* In3P2As (P3m1): GW (G0W0 from PBE) computed direct band gap 0.840 eV
* B2NP (P-6m2): r2SCAN computed direct band gap 0.655 eV
* Mg2Br3I (P3m1), +1.5% uniaxial strain along [11-20]: HSE06@PBE computed direct band gap 3.925 eV
* SiGeO4 (Cmmm), on the lattice of TiGeO4: HSE06 computed direct band gap 2.894 eV
* As4Se4BrClI2, sheet, +1.5% uniaxial strain along a shortest lattice vector: HSEsol computed direct band gap 2.011 eV
* NaCl-type lithium hydride, +1.5% uniaxial strain along [110]: PBE+D3(BJ) computed direct band gap 2.896 eV
* zinc monoselenide (ZnSe), on the lattice of ZnS: GW (G0W0 from PBE) computed direct band gap 3.160 eV; vs lab value: unstrained ZnSe (wurtzite, P63mc): band gap = 2.83 eV (300 K, direct)
* Li6NBr3 (Fm-3m): PBE+D4 computed direct band gap 2.402 eV
* rutile titanium(IV) oxide, +1.8% shear strain between [110] and [001]: HSE06 computed direct band gap 3.307 eV; vs lab value: unstrained TiO2 (rutile, P42/mnm): smallest direct gap = 3.2 eV
* Mg3Al2N4 (C2/c), +3% biaxial strain in the (100) plane, other dimensions held: HSE06@PBE computed direct band gap 3.445 eV
* titanium orthosilicate (TiSiO4) (Pmma): HSE06 computed direct band gap 4.902 eV
* In2PAs (P-4m2), +2.4% shear strain between [110] and [001]: PBE (remark: doubtful: the gap is so narrow that the bands may be crossed or inverted) computed direct band gap 0.103 eV
* In3AlP4 (P-43m), +2.4% biaxial strain in the (001) plane: GW (G0W0 from PBEsol) computed direct band gap 1.426 eV; vs lab value: In3AlP4 (alloy, P63mc): band gap = 2.05 eV (nanostructure, 300 K, cathodoluminescence)
* muriate of potash (KCl): r2SCAN computed direct band gap 5.888 eV; vs lab value: band gap = 8.4 eV (direct)
* Sr2PbTiO6 (I4/m): HSE06 computed direct band gap 3.217 eV
* Na2Li2OS (R-3m): HSE06@PBE computed direct band gap 2.903 eV
* Pb2SnS3 (P-3m1): SCAN (remark: doubtful: the gap is so narrow that the bands may be crossed or inverted) computed direct band gap 0.137 eV
* zirconium orthogermanate (ZrGeO4) (Cmmm): TASK computed direct band gap 2.642 eV
* tetragonal zirconium(IV) oxide: GW (G0W0 from PBEsol) computed direct band gap 5.738 eV; vs lab value: ZrO2 (tetragonal, P42/nmc): smallest direct gap = 5.87 eV (film, nanostructure, 5 nm layers in Al2O3 nanolaminate, Al2O3 absorption subtracted, optical transmission and reflection)
* rutile germanium(IV) oxide: r2SCAN computed direct band gap 2.342 eV; vs lab value: band gap = 4.68 eV (rutile)
* SnSi3S8 (C2), +5.4% shear strain between [010] and [001]: HSE06 computed direct band gap 3.319 eV
* wurtzite beryllium telluride: HSE06+D3(BJ) computed direct band gap 3.552 eV; vs lab value: BeTe (F-43m): smallest direct gap = 4.2 eV
* rock-salt caesium chloride (Fm-3m), -1% uniaxial strain along [111]: GW (G0W0 from PBE) computed direct band gap 7.656 eV; vs lab value: unstrained CsCl (Pm-3m): band gap = 8.3 eV
* Os4GeSi3 (R3): HSE06@PBE computed direct band gap 0.972 eV
* SrAl2HfO6 (P4/mmm), at 5 GPa: HSE06@PBE computed direct band gap 4.691 eV
* Ge2SSe3 (C2): r2SCAN computed direct band gap 2.269 eV
* In4AlP4As (Cm): PBEsol+D3 computed direct band gap 0.872 eV
* t-tellurium: PBE+D3 (remark: doubtful: the gap is so narrow that the bands may be crossed or inverted) computed direct band gap 0.117 eV; vs lab value: band gap = 0.33 eV (298 K)
* Mg2CdO3 (Immm): HSE06@PBE computed direct band gap 4.107 eV
* γ-HMnO2, at 16 GPa: WC computed direct band gap 0.561 eV
* wurtzite aluminium arsenide (P63mc): PBEsol+SOC computed direct band gap 1.609 eV; vs lab value: AlAs (zincblende, F-43m): smallest direct gap = 3.02 eV (300 K)
* Mg2GeSiN4 (Pc), +1.6% uniaxial strain along [100]: HSE06@PBE computed direct band gap 4.900 eV